Simulation summary

MoW3 [R-3m]
functional: DFT-PBE
DOS within ~0.4 eV of EF: 0.516 states/eV per atom

intermetallic Ag₃Au₃InSn [P3m1], 2 + 2 superlattice
functional: DFT (LDA)
remark: doubtful: the average over energy may be far from the value at the Fermi level itself, and can even change the other way
DOS within ~0.4 eV of EF: 0.304 states/eV per atom

Hf2Ti2CN [I-4m2], 1 + 1 superlattice
functional: DFT-PBEsol
DOS within ~0.4 eV of EF: 0.551 states/eV per atom

SSeTa, two-dimensional (2D) nanosheet
functional: DFT (LDA)
remark: doubtful
work function Φ: 5.95 eV

intermetallic FeCoPtNi [R3m]
functional: EAM (force field)
V/N: 11.9 Å^3/atom

Pt2S2SeTe [Pm]
functional: DFT-PBE
calculated band gap Eg: 0.00 eV

cubic SrZrO3 [Pm-3m]
functional: MACE-MPA-0 (machine-learned potential)
V/N: 14.8 Å^3/atom
experiment: SrZrO3 (Pnma): volume 13.79 Å³/atom (diffraction)

Zr3Nb3Hg2 [R32], 1 + 1 superlattice
functional: SevenNet-0 (machine-learned potential)
compression modulus: 107 GPa